First-principles data

BeZnO2 (P3m1, #156) was studied in HSE06@PBE, where its calculated smallest direct gap equals 3.978 eV. Within GFN1-xTB (tight binding), CaTi2O4 (Cmcm, #63) (-0.8% uniaxial deformation along [010]) is found to have a volume of 7.4 A^3/atom. In the lab, unstrained CaTi2O4 (Cmcm) shows a volume of 10.87 Å³/atom (diffraction). Within PBE+D3(BJ), BiVSe4 (P-6m2, #187) is found to have a lattice parameter along the a axis of 3.502 Å, a unit-cell parameter c of 12.99 Å, a density ρ of 6.934 g/cm³ and an avg. NN distance rNN of 2.714 Å. Sr2SnRuO6 (I4/m, #87) was studied in MACE-MPA-0 (machine-learned potential), where its lowest q = 0 optical phonon frequency ν_opt (minus sign if imaginary) equals -70.80 cm^-1. ScGe2SbTe5 (P3m1, #156) was studied in r²SCAN (remark: doubtful: it includes the strain energy of another functional's geometry), where its ΔEf equals -0.42 eV/atom. Within r²SCAN, α-cristobalite silicon(IV) oxide (+2.25% shear, axes [110] and [001]) is found to have an E(ε) − E(0) of 1.702 meV/atom and a shear stress τ of 1.694 GPa. CoNi2Si6 (I4/mmm) (+1% biaxial strain in the (110) plane, other dimensions held) was studied in SevenNet-l3i5 (machine-learned potential), where its E(ε) − E(0) equals 2.696 meV/atom and its mean biaxial stress (tension positive) equals 3.173 GPa. Within vdW-DF-cx, BaSr2Sn3O9 (P4/mmm, #123) (remark: doubtful) is found to have a directionally averaged hole effective mass (harmonic mean) of 1.084 m_0. ScAl2B5N8 (Cm, #8) was studied in LDA (remark: doubtful: it includes the strain energy of another functional's geometry), where its ΔEf equals -1.20 eV/atom. Within r²SCAN, rutile tin(IV) oxide is found to have a bulk modulus B0 of 207 GPa. In the lab, it shows a bulk modulus of 205 GPa. Hg3S2Se (C2, #5) was studied in PBE+D3 (remark: doubtful: it includes the strain energy of another functional's geometry), where its ΔEf equals -0.35 eV/atom. Within GGA-PBEsol, In4Te2SeS (Fmm2, #42) (under biaxial strain of +1% in the (010) plane) is found to have a longest Se–X distance (X = first-shell neighbor) of 2.641 Å and a lattice strain perpendicular to the (010) planes of -0.638 %. Within GGA-PBE, GeSiO4 (C2221) is found to have a ΔEf of -2.17 eV/atom. ordered Mg0.5Zn0.5O (R3m, #160) was studied in GGA-PBE, where its calculated energy band gap equals 1.72 eV. Measurements on Mg0.5Zn0.5O (alloy, P63mc) find a band gap of 4.5 eV (film). lithium metathioborate (LiBS2) (R3m, #160) was studied in PET-OMat-S (machine-learned potential), where its volume equals 15.3 A^3/atom. Within GW (G0W0@PBE), InGa2AlO6 (R3) (+2.4% biaxial strain in the (0001) plane) is found to have a calculated energy band gap of 3.89 eV.